DFT results

MgHfZr2N4 (space group P2/m) | r2SCAN meta-GGA | reflectance at 450 nm 7 % | reflectance at 550 nm 48 % | reflectance at 633 nm 63 % | reflectance at 650 nm 64 %
hexagonal NaBaNiH₃ (space group P6₃/mmc) | r2SCAN meta-GGA | electron effective mass in the ab plane 1.0 m_e | m_e* along c 0.24 m_e
monoclinic Ac₂CuUS₆ (space group C2/m) | r2SCAN shifted to the HSE06 gap | principal refractive index at 589 nm (axis inclined 10° to c) 2.01 | index of refraction at 589 nm for light polarized almost perpendicular to the ac-plane 2.65 | principal refractive index at 589 nm (axis close to the bc-plane normal) 3.43
orthorhombic Mg₁₄CoCrO₁₆ (space group Pmmm) | r2SCAN+U | spin polarisation of the current 59 %
CsCd2Zn2As3 (space group P4mm) | HSE06 hybrid DFT | calculated minimum direct band gap 0.54 eV | calculated E_g^SOC 0.43 eV | calculated lowest direct bandgap including spin-orbit interaction 0.43 eV
monoclinic CsRb₅Br₆ (space group C2/m) | r2SCAN meta-GGA | r2SCAN E_g w/o SOC 4.96 eV
Pt5Al2Si (space group Pbam) | r2SCAN meta-GGA | mean Bader charge on platinum atoms -1.18 e | mean Bader charge on aluminum atoms 2.16 e | mean Bader charge on silicon atoms 1.60 e
rhombohedral Sc₄RhPd₂Zn (space group R3̄m) | r2SCAN meta-GGA | wavelength of the reflectance dip 430 nm | reflectivity at the dip wavelength 28 %
orthorhombic Hf₃Nb₃Al₂ (space group Pmmm) | r2SCAN meta-GGA | imaginary dielectric function ε_2 (interband only) at 3 eV 19 | imaginary dielectric function ε_2 (interband only) at 5 eV 8.0
monoclinic Au₅Bi₂Sb₂ (space group C2/m), antimony-121 Mössbauer spectra | r2SCAN+rVV10 | chemical isomer shift of antimony with respect to InSb -1.70 mm/s | e²qQ for Sb 5.32 mm/s | principal component of the electric field gradient at the antimony site -12.1 ×10²¹ V/m² | (V_xx − V_yy)/V_zz at the Sb site 0.20
trigonal Zn₂Al₇ (space group P3̄1m) | r2SCAN meta-GGA | L* value 95 | a* coordinate in CIELAB color space -1 | colour coordinate b* -1 | CIELAB chroma C* 1
orthorhombic Eu₂OI₂ (space group Ibam) | r2SCAN+rVV10 | average Bader volume of Eu 21.3 Å^3 | average Bader volume of O 15.1 Å^3 | average Bader volume of I 45.3 Å^3
YbPtSi (space group Pnma) | r2SCAN meta-GGA | principal component of the electric field gradient at the silicon site 2.58 ×10²¹ V/m² | (V_xx − V_yy)/V_zz at the Si site 0.06
Pb2YAlS5 (space group Cmc21) | r2SCAN meta-GGA | enthalpy of formation -1.3 eV atom⁻¹
monoclinic Pd₂Ag₃Au₂ (space group C2/m) | r2SCAN meta-GGA | C44 51.9 GPa | C55 33.5 GPa | C66 54.6 GPa | C15 -18.1 GPa | C25 1.2 GPa | C35 17.4 GPa
orthorhombic Ba₂CdAsP (space group Cmc2₁) | r2SCAN+rVV10 shifted to the HSE06 gap | calculated absorption threshold measured from the band-gap energy 0.20 eV | photon energy hν at the 10 per micron onset of direct absorption 2.28 eV | α_dir(589 nm) 7.1 per μm | ideal PCE at 0.5 μm absorber thickness (direct transitions only) 27.3 %
hexagonal CaSc₃ (space group P6̄m2) | r2SCAN meta-GGA | imaginary dielectric function ε_2 (interband only) at 3 eV 6.2 | imaginary dielectric function ε_2 (interband only) at 5 eV 2.9
Fr3KCd2F9 (space group P-3m1) | r2SCAN meta-GGA | magnetic moment per atom 0.1 μB/atom
tetragonal ordered HgGe₀.₅Si₀.₅As₂ (space group I4̄) | HSE06 hybrid DFT | calculated minimum direct band gap 0.10 eV | calculated E_g^SOC 0.00 eV
Ag2Mo3Te3O16 (space group C2) | HSE06 hybrid DFT | calculated energy band gap 3.3 eV; vs lab value: band gap = 2.85 eV
triclinic K₄P₄O₁₂·2H₂O (space group P1̄) | r2SCAN meta-GGA | r2SCAN E_g w/o SOC 5.95 eV
tetragonal Zr₅AlSn₂ (space group I4/mcm) | r2SCAN meta-GGA | Zr 4d electron count per atom (filled states) 3.1 | zirconium 4d band centre (filled states only, Fermi level at zero) -1.40 eV | Al 3p electron count per atom (filled states) 2.4 | aluminum 3p band centre (filled states only, Fermi level at zero) -2.09 eV | Sn 5s electron count per atom (filled states) 1.3 | tin 5s band centre (filled states only, Fermi level at zero) -7.78 eV
rhombohedral iron(III) fluoride (space group R3̄) | HSE06 hybrid DFT | max. abs. magnetic moment per Fe atom (within atomic spheres) 4.12 Bohr magnetons; vs lab value: FeF3 (Fd-3m): ordered moment = 3.32 μB (for Fe, by neutron scattering)
orthorhombic NbWNi₆ (space group Pmm2) | r2SCAN meta-GGA | principal component of the electric field gradient at the niobium site 3.93 ×10²¹ V/m² | (V_xx − V_yy)/V_zz at the Nb site 0.31 | Nb quadrupolar coupling constant C_Q (absolute value) 30.4 MHz | highest NQR transition frequency for Nb 5.02 MHz | principal component of the electric field gradient at the tungsten site 7.90 ×10²¹ V/m² | (V_xx − V_yy)/V_zz at the W site 0.76